When pyrochlore LHO (Fd-3m, No. 227) is calculated with Boltzmann equation in r²SCAN, the wave-like tunneling fraction of the lattice thermal conductivity at room temperature from the Boltzmann transport equation with r2SCAN is 19.81 %, the r2SCAN Boltzmann-transport lattice thermal conductivity anisotropy (highest/lowest direction) at room temperature is 1.00, the r2SCAN phonon thermal conductivity κph in the direction of poorest heat conduction at room temperature is 2.92 W/mK, the mean phonon Γ/ω at room temperature (r2SCAN BTE) is 4.09 % and the direction-averaged lattice contribution to the thermal conductivity at room temperature from Boltzmann transport theory at the r2SCAN level is 2.92 W/mK.
In the lab, Bi2SeS2 (Pnma) shows a thermal conductivity of 0.72 W/(m K) (polycrystal, 98% dense, 295 K, less the electrons' part, laser flash). When Bi2SeS2 (R-3m, No. 166) is calculated with Boltzmann equation in r²SCAN+rVV10, the wave-like tunneling fraction of the lattice thermal conductivity at room temperature from the Boltzmann transport equation with r2SCAN is 6.00 %, the r2SCAN Boltzmann-transport lattice thermal conductivity anisotropy (highest/lowest direction) at room temperature is 3.41, the lowest directional κL at room temperature (r2SCAN+vdW) is 0.86 W/mK, the r2SCAN+vdW average phonon linewidth-to-frequency ratio at room temperature is 3.6 % and the direction-averaged lattice contribution to the thermal conductivity at room temperature from Boltzmann transport theory at the r2SCAN level is 2.25 W/mK.
We ran Boltzmann equation in r²SCAN on 9R perovskite barium metasilicate and found that its wave-like tunneling fraction of the lattice thermal conductivity at room temperature from the Boltzmann transport equation with r2SCAN is 15.28 %, its r2SCAN Boltzmann-transport lattice thermal conductivity anisotropy (highest/lowest direction) at room temperature is 1.74, its lattice thermal conductivity along the least conductive direction at room temperature (BTE, r2SCAN) is 3.33 W/mK, its mean phonon Γ/ω at room temperature (r2SCAN BTE) is 5.42 % and its orientationally averaged κ_lat at room temperature from r2SCAN is 4.16 W/mK.
We ran Boltzmann equation in r²SCAN+rVV10 on Mg3Te2S (Cc, No. 9) and found that its wave-like tunneling fraction of the lattice thermal conductivity at room temperature from the Boltzmann transport equation with r2SCAN is 1.34 %, its r2SCAN Boltzmann-transport lattice thermal conductivity anisotropy (highest/lowest direction) at room temperature is 1.20, its lattice thermal conductivity along the least conductive direction at room temperature (BTE, r2SCAN) is 6.36 W/mK, its mean phonon Γ/ω at room temperature (r2SCAN BTE) is 0.91 %, its direction-averaged lattice contribution to the thermal conductivity at room temperature from Boltzmann transport theory at the r2SCAN level is 7.07 W/mK and its orientationally averaged lattice contribution to the thermal conductivity for a crystallite size of 20 nm at room temperature (vdW-corrected r2SCAN) is 1.62 W/mK.
When rhombohedral bismuth iron oxide is calculated with Boltzmann equation in r²SCAN, the wave-like tunneling fraction of the lattice thermal conductivity at room temperature from the Boltzmann transport equation with r2SCAN is 15.71 % and the mean phonon Γ/ω at room temperature (r2SCAN BTE) is 5.08 %.
We ran Boltzmann equation in r²SCAN+rVV10 on AgCuHgSnTe4 (I-4, No. 82) and found that its wave-like tunneling fraction of the lattice thermal conductivity at room temperature from the Boltzmann transport equation with r2SCAN is 5.42 % and its mean phonon Γ/ω at room temperature (r2SCAN BTE) is 4.08 %.
We ran Boltzmann equation in r²SCAN+rVV10 on bismuth aluminum sulfide (Bi3AlS6) (Cmc21, No. 36) and found that its wave-like tunneling fraction of the lattice thermal conductivity at room temperature from the Boltzmann transport equation with r2SCAN is 47.90 %, its r2SCAN Boltzmann-transport lattice thermal conductivity anisotropy (highest/lowest direction) at room temperature is 1.47, its lattice thermal conductivity along the least conductive direction at room temperature (BTE, r2SCAN) is 0.51 W/mK, its mean phonon Γ/ω at room temperature (r2SCAN BTE) is 6.53 % and its direction-averaged lattice contribution to the thermal conductivity at room temperature from Boltzmann transport theory at the r2SCAN level is 0.63 W/mK.
When PbFCl-type NdSeF is calculated with Boltzmann equation in r²SCAN, the wave-like tunneling fraction of the lattice thermal conductivity at room temperature from the Boltzmann transport equation with r2SCAN is 2.96 %, the r2SCAN Boltzmann-transport lattice thermal conductivity anisotropy (highest/lowest direction) at room temperature is 1.24, the lattice thermal conductivity along the least conductive direction at room temperature (BTE, r2SCAN) is 3.85 W/mK, the mean relative phonon linewidth at room temperature (r2SCAN) is 2.3 % and the orientationally averaged κ_lat at room temperature from r2SCAN is 4.46 W/mK.
When BaCdSbF (P4/nmm, No. 129) is calculated with Boltzmann equation in r²SCAN+rVV10, the wave-like tunneling fraction of the lattice thermal conductivity at room temperature from the Boltzmann transport equation with r2SCAN is 3.95 %, the r2SCAN Boltzmann-transport lattice thermal conductivity anisotropy (highest/lowest direction) at room temperature is 1.63, the lattice thermal conductivity along the least conductive direction at room temperature (BTE, r2SCAN) is 1.77 W/mK, the mean phonon Γ/ω at room temperature (r2SCAN BTE) is 2.84 % and the direction-averaged lattice thermal conductivity κL at room temperature from dispersion-corrected r2SCAN is 2.5 W/mK.
We ran Boltzmann equation in r²SCAN+rVV10 on ordered Hg0.5Zn0.5S (R3m, No. 160) and found that its wave-like tunneling fraction of the lattice thermal conductivity at room temperature from the Boltzmann transport equation with r2SCAN is 7.00 %, its r2SCAN Boltzmann-transport lattice thermal conductivity anisotropy (highest/lowest direction) at room temperature is 2.16, its lattice thermal conductivity along the least conductive direction at room temperature (BTE, r2SCAN) is 0.85 W/mK, its mean phonon Γ/ω at room temperature (r2SCAN BTE) is 5.40 % and its direction-averaged lattice thermal conductivity κL at room temperature from dispersion-corrected r2SCAN is 1.5 W/mK.
When In2HfO5 (Pnma) is calculated with Boltzmann equation in r²SCAN, the wave-like tunneling fraction of the lattice thermal conductivity at room temperature from the Boltzmann transport equation with r2SCAN is 26.74 %, the r2SCAN Boltzmann-transport lattice thermal conductivity anisotropy (highest/lowest direction) at room temperature is 1.29, the lattice thermal conductivity along the least conductive direction at room temperature (BTE, r2SCAN) is 2.17 W/mK, the mean phonon Γ/ω at room temperature (r2SCAN BTE) is 5.77 % and the orientationally averaged κ_lat at room temperature from r2SCAN is 2.58 W/mK.
When La3Cu3Bi4 intermetallic (I-43d, No. 220) is calculated with Boltzmann equation in r²SCAN, the wave-like tunneling fraction of the lattice thermal conductivity at room temperature from the Boltzmann transport equation with r2SCAN is 9.40 %, the r2SCAN Boltzmann-transport lattice thermal conductivity anisotropy (highest/lowest direction) at room temperature is 1.00, the lattice thermal conductivity along the least conductive direction at room temperature (BTE, r2SCAN) is 2.36 W/mK, the mean phonon Γ/ω at room temperature (r2SCAN BTE) is 1.09 % and the direction-averaged lattice contribution to the thermal conductivity at room temperature from Boltzmann transport theory at the r2SCAN level is 2.36 W/mK.
We ran Boltzmann equation in r²SCAN on wurtzite MgTe (P63mc) and found that its wave-like tunneling fraction of the lattice thermal conductivity at room temperature from the Boltzmann transport equation with r2SCAN is 0.18 %, its r2SCAN Boltzmann-transport lattice thermal conductivity anisotropy (highest/lowest direction) at room temperature is 1.22, its lattice thermal conductivity along the least conductive direction at room temperature (BTE, r2SCAN) is 15.12 W/mK, its mean relative phonon linewidth at room temperature (r2SCAN) is 0.9 % and its direction-averaged lattice contribution to the thermal conductivity at room temperature from Boltzmann transport theory at the r2SCAN level is 16.23 W/mK.
When BiWSbO6 (C2, No. 5) is calculated with Boltzmann equation in r²SCAN, the wave-like tunneling fraction of the lattice thermal conductivity at room temperature from the Boltzmann transport equation with r2SCAN is 17.64 %, the r2SCAN Boltzmann-transport lattice thermal conductivity anisotropy (highest/lowest direction) at room temperature is 2.34, the lattice thermal conductivity along the least conductive direction at room temperature (BTE, r2SCAN) is 1.59 W/mK, the mean phonon Γ/ω at room temperature (r2SCAN BTE) is 2.84 % and the direction-averaged lattice contribution to the thermal conductivity at room temperature from Boltzmann transport theory at the r2SCAN level is 2.77 W/mK.
We ran Boltzmann equation in r²SCAN+rVV10 on chalcopyrite MgSnAs2 (I-42d) and found that its wave-like tunneling fraction of the lattice thermal conductivity at room temperature from the Boltzmann transport equation with r2SCAN is 0.93 %, its r2SCAN Boltzmann-transport lattice thermal conductivity anisotropy (highest/lowest direction) at room temperature is 1.04, its lattice thermal conductivity along the least conductive direction at room temperature (BTE, r2SCAN) is 12.87 W/mK, its mean phonon Γ/ω at room temperature (r2SCAN BTE) is 0.76 %, its direction-averaged lattice contribution to the thermal conductivity at room temperature from Boltzmann transport theory at the r2SCAN level is 13.05 W/mK and its orientationally averaged lattice contribution to the thermal conductivity for a crystallite size of 20 nm at room temperature (vdW-corrected r2SCAN) is 2.39 W/mK.
When ordered MoTe0.5Se1.5 (P3m1, No. 156) is calculated with Boltzmann equation in r²SCAN+rVV10, the wave-like tunneling fraction of the lattice thermal conductivity at room temperature from the Boltzmann transport equation with r2SCAN is 0.16 %, the r2SCAN Boltzmann-transport lattice thermal conductivity anisotropy (highest/lowest direction) at room temperature is 22.22, the lowest directional κL at room temperature (r2SCAN+vdW) is 1.74 W/mK, the r2SCAN+vdW average phonon linewidth-to-frequency ratio at room temperature is 0.3 % and the direction-averaged lattice contribution to the thermal conductivity at room temperature from Boltzmann transport theory at the r2SCAN level is 26.30 W/mK.
When AgGaTeSe (Cc, No. 9) is calculated with Boltzmann equation in r²SCAN+rVV10, the wave-like tunneling fraction of the lattice thermal conductivity at room temperature from the Boltzmann transport equation with r2SCAN is 10.96 %, the r2SCAN Boltzmann-transport lattice thermal conductivity anisotropy (highest/lowest direction) at room temperature is 1.10, the lattice thermal conductivity along the least conductive direction at room temperature (BTE, r2SCAN) is 0.87 W/mK, the mean phonon Γ/ω at room temperature (r2SCAN BTE) is 4.26 % and the direction-averaged lattice thermal conductivity κL at room temperature from dispersion-corrected r2SCAN is 0.921 W/mK.
We ran Boltzmann equation in r²SCAN+rVV10 on ordered Hg0.2Cd0.8S (R3m, No. 160) and found that its wave-like tunneling fraction of the lattice thermal conductivity at room temperature from the Boltzmann transport equation with r2SCAN is 7.32 %, its r2SCAN Boltzmann-transport lattice thermal conductivity anisotropy (highest/lowest direction) at room temperature is 3.14, its lattice thermal conductivity along the least conductive direction at room temperature (BTE, r2SCAN) is 0.73 W/mK, its mean phonon Γ/ω at room temperature (r2SCAN BTE) is 4.23 % and its direction-averaged lattice contribution to the thermal conductivity at room temperature from Boltzmann transport theory at the r2SCAN level is 1.78 W/mK.
We ran Boltzmann equation in r²SCAN on Ga2CS (I-42d, No. 122) and found that its wave-like tunneling fraction of the lattice thermal conductivity at room temperature from the Boltzmann transport equation with r2SCAN is 0.68 %, its r2SCAN Boltzmann-transport lattice thermal conductivity anisotropy (highest/lowest direction) at room temperature is 1.38, its lattice thermal conductivity along the least conductive direction at room temperature (BTE, r2SCAN) is 21.09 W/mK, its mean phonon Γ/ω at room temperature (r2SCAN BTE) is 0.56 %, its direction-averaged lattice contribution to the thermal conductivity at room temperature from Boltzmann transport theory at the r2SCAN level is 23.79 W/mK and its direction-averaged κL (r2SCAN, 300 K, 20 nm grains) is 4.8 W/mK.
When YAsTe (Pnma, No. 62) is calculated with Boltzmann equation in r²SCAN+rVV10, the wave-like tunneling fraction of the lattice thermal conductivity at room temperature from the Boltzmann transport equation with r2SCAN is 2.25 %, the lattice thermal conductivity anisotropy κ_max/κ_min at room temperature (dispersion-corrected r2SCAN) is 1.71, the lowest directional κL at room temperature (r2SCAN+vdW) is 4.22 W/mK, the r2SCAN+vdW average phonon linewidth-to-frequency ratio at room temperature is 0.7 % and the direction-averaged lattice contribution to the thermal conductivity at room temperature from Boltzmann transport theory at the r2SCAN level is 5.59 W/mK.
Measurements on AlNbO4 (C2/m) find a thermal conductivity of 2 W/(m K) (polycrystal, 90.6% dense, 298 K, laser flash with DSC heat capacity). We ran Boltzmann equation in r²SCAN on monoclinic AlNbO4 (C2/m) and found that its wave-like tunneling fraction of the lattice thermal conductivity at room temperature from the Boltzmann transport equation with r2SCAN is 2.35 %, its r2SCAN Boltzmann-transport lattice thermal conductivity anisotropy (highest/lowest direction) at room temperature is 1.44, its lattice thermal conductivity along the least conductive direction at room temperature (BTE, r2SCAN) is 14.72 W/mK, its mean phonon Γ/ω at room temperature (r2SCAN BTE) is 1.32 % and its orientationally averaged κ_lat at room temperature from r2SCAN is 17.1 W/mK.
When hexagonal InGaO3 is calculated with Boltzmann equation in r²SCAN, the wave-like tunneling fraction of the lattice thermal conductivity at room temperature from the Boltzmann transport equation with r2SCAN is 1.21 %, the r2SCAN Boltzmann-transport lattice thermal conductivity anisotropy (highest/lowest direction) at room temperature is 1.09, the lattice thermal conductivity along the least conductive direction at room temperature (BTE, r2SCAN) is 22.06 W/mK, the mean phonon Γ/ω at room temperature (r2SCAN BTE) is 1.56 % and the orientationally averaged κ_lat at room temperature from r2SCAN is 23.4 W/mK.
We ran Boltzmann equation in r²SCAN on terbium lead telluride (Tb2PbTe) (I41/amd, No. 141) and found that its wave-like tunneling fraction of the lattice thermal conductivity at room temperature from the Boltzmann transport equation with r2SCAN is 1.74 % and its mean phonon Γ/ω at room temperature (r2SCAN BTE) is 0.53 %.
In the lab, Be2C (Fm-3m) shows a thermal conductivity of 0.209 W/(cm K) (298 to 898 K). We ran Boltzmann equation in r²SCAN on Be2C (Fm-3m) and found that its wave-like tunneling fraction of the lattice thermal conductivity at room temperature from the Boltzmann transport equation with r2SCAN is 0.70 %, its r2SCAN Boltzmann-transport lattice thermal conductivity anisotropy (highest/lowest direction) at room temperature is 1.00, its lattice thermal conductivity along the least conductive direction at room temperature (BTE, r2SCAN) is 108.89 W/mK, its mean phonon Γ/ω at room temperature (r2SCAN BTE) is 0.46 %, its direction-averaged lattice contribution to the thermal conductivity at room temperature from Boltzmann transport theory at the r2SCAN level is 108.89 W/mK and its direction-averaged κL (r2SCAN, 300 K, 20 nm grains) is 32.34 W/mK.